DFT results

W3Se4STe (Cm, #8), pressure: 2 GPa
functional: DFT (LDA)
volume: 19.5 Å³ per atom

PrVOSe2 (C2/m, #12), -1% (001) biaxial strain
functional: DFT-PBEsol
volume: 17.5 Å³ per atom

K2AlF6 (P-3m1), at 20 GPa
functional: DFT-r2SCAN
volume: 10.5 Å³ per atom

MgSc3Ru6Ni2 (R3m, #160)
functional: DFT-PBEsol
volume: 15.1 Å³ per atom

Ti3CoPt2Si3 (P3m1, #156)
functional: DFT-r2SCAN
volume: 16.3 Å³ per atom

C10H22Cl4Se2Sn (C2/c, #15), pressure: 2 GPa
functional: HSE06+D3
volume: 10.2 Å³ per atom
experimental value: C10H22Cl4Se2Sn (C2/c) at ambient pressure: volume = 11.67 Å³/atom (120 K, diffraction)

Cu3SbSe4 (Pc)
functional: PET-OMat-S (machine-learned potential)
volume: 23.3 Å³ per atom
experimental value: Cu3SbSe4 (I-42m): volume = 22.59 Å³/atom (diffraction)

K2GeBr4 (I4/mmm)
functional: PBE0
volume: 35.7 Å³ per atom

BaSrAgBi (F-43m, #216), +1% (111) biaxial strain
functional: AM05
volume: 34.6 Å³ per atom

LuCu6Se8 (Fm-3m, #225)
functional: DFT-HSE06
volume: 26.4 Å³ per atom

Sn2MnSe3S3 (Cm, #8), +1.5% (001) biaxial strain
functional: r2SCAN+rVV10
volume: 23.8 Å³ per atom

RbPrO2 (R-3m, #166)
functional: DFT-r2SCAN
volume: 18.8 Å³ per atom

pyrite-type NiP2
functional: SCAN
volume: 13.2 Å³ per atom
experimental value: NiP2 (C2/c): volume = 14.59 Å³/atom (diffraction)

V8Ge (I4/mmm, #139)
functional: SevenNet-0 (machine-learned potential)
volume: 13.7 Å³ per atom

RuO4 (C2/c, #15), pressure: 3 GPa
functional: rev-vdW-DF2
volume: 13.2 Å³ per atom

ordered K0.5Rb0.5SeO4F (P1, #1), -2% (010) biaxial strain
functional: DFT-r2SCAN
volume: 16.0 Å³ per atom

Ag7Ga (Fmmm)
functional: DFT-PBEsol
volume: 16.5 Å³ per atom

Ta2Sn3Te10 (P-3m1, #164)
functional: rev-vdW-DF2
volume: 30.3 Å³ per atom

Ni3Sb (Pm-3m, #221)
functional: DFT-HSE06
volume: 12.5 Å³ per atom
experimental value: Ni3Sb (Pmmn): volume = 13.02 Å³/atom (diffraction)

Ti2Ag5 (I4/mmm, #139), uniaxially strained by +1.5% along [100]
functional: EAM (force field)
volume: 17.5 Å³ per atom

HgZn2S2Se (P3m1, #156)
functional: DFT (LDA)
volume: 21.3 Å³ per atom

IrAg2CuAl4 (P3m1, #156)
functional: PET-OMat-S (machine-learned potential)
volume: 16.0 Å³ per atom

reidite (ZrSiO4) (I41/a, #88)
functional: DFT-r2SCAN
volume: 9.9 Å³ per atom
experimental value: volume = 10.09 Å³/atom (diffraction)

InTlF6 (R-3)
functional: DFT-PBEsol
volume: 15.6 Å³ per atom

GaSbO4 (Pnc2)
functional: DFT-r2SCAN
volume: 10.6 Å³ per atom

CaInAlSe4 (I-4)
functional: DFT-r2SCAN
volume: 29.3 Å³ per atom

La2HfRh4Ge3 (P-4m2)
functional: DFT-r2SCAN
volume: 19.2 Å³ per atom

TaMoFe4 (P-3m1, #164)
functional: DFT-PBEsol
remark: doubtful
volume: 12.0 Å³ per atom

ordered In0.5Ga0.5Sb0.5As0.5 (Cm, #8), pressure: 1.5 GPa
functional: SevenNet-l3i5 (machine-learned potential)
volume: 28.9 Å³ per atom

Pb6CdS7 (I4/mmm)
functional: DFT-r2SCAN
volume: 26.0 Å³ per atom

Na4BaAs2 (R-3m, #166), +2% (10-10) biaxial strain
functional: DFT-HSE06
volume: 27.8 Å³ per atom

Zr2MnS4 (Fd-3m), no spin
functional: DFT-PBEsol
volume: 18.8 Å³ per atom